Computed values

| formula | space group | case | functional | theoretical direct gap Eg,dir [eV] | measured |
|---|---|---|---|---|---|
| In2SnMoO8 | Cmmm | - | HSE12 | 3.060 | - |
| ordered Cd0.5Hg0.5S | P-4m2 | - | HSE | 1.143 | - |
| BiSb3Se6(010) slab | P21/m | 8.0 Å thick | HSE | 1.695 | - |
| SrGe2As2 | R-3m | nanosheet, 3L | HSE | 0.298 | - |
| PtTeSe4 | P-1 | nanosheet, 3L | HSEsol | 0.791 | - |
| YTaO4 (yttrium tantalate) | I41md | (110)-oriented surface, 7.3 Å thick | HSE | 5.280 | bulk YTaO4 (C2/c): band gap = 5.0 eV (transmittance) |
| ZnO (zinc oxide) | Pnma | (100)-oriented surface, 8.5 Å thick | HSE | 2.844 | bulk ZnO (P63mc): band gap = 3.2 eV (300 K) |
| CuInS2 (copper indium sulfide) | R3m | (11-20)-oriented surface, 7.8 Å thick | HSE | 1.316 | bulk CuInS2 (tetragonal, I-42d): band gap = 1.5 eV (direct) |